Calculated properties

CsReO4 (Pnma)
functional: r²SCAN
energy of formation: -2.06 eV/atom
experimental value: formation enthalpy = -1104 kJ/mol (evaluated thermochemical data)

SrZnGeO4 (I-4)
functional: HSE06
energy of formation: -2.10 eV/atom

BaRhSi (P4/nmm)
functional: r²SCAN
energy of formation: -0.85 eV/atom

Ni2In3 (P-3m1)
functional: r²SCAN
energy of formation: -0.22 eV/atom
experimental value: formation enthalpy = -104 kJ/mol (at 298 K)

K2SbO(PO4) (P4/nmm)
functional: r²SCAN
energy of formation: -2.09 eV/atom

ZnAl2GeP4 (P2221)
functional: r2SCAN+rVV10
energy of formation: -0.49 eV/atom

NaCuH2 (I-42d)
functional: r²SCAN
energy of formation: -0.13 eV/atom

Zr2MoPd (Fm-3m)
functional: r²SCAN
energy of formation: -0.35 eV/atom

CsRh2BiAs (P4/nmm)
functional: r²SCAN
energy of formation: -0.52 eV/atom

SrNi4Ge4 (I4/m)
functional: r²SCAN
energy of formation: -0.33 eV/atom

Lu3GaZr2F20 (C2)
functional: r²SCAN
energy of formation: -3.99 eV/atom

RbBH4 (rubidium borohydride) (Pnma)
functional: r²SCAN
energy of formation: -0.45 eV/atom
experimental value: RbBH4 (Fm-3m): formation enthalpy = -246 kJ/mol (298 K)